How well do first-principles methods describe Rb2Cd2(SO4)3 (P213)?

Volume
- calculated, r²SCAN: 14.81 Å³/atom
- measured: 14.76 Å³/atom (293 K, diffraction)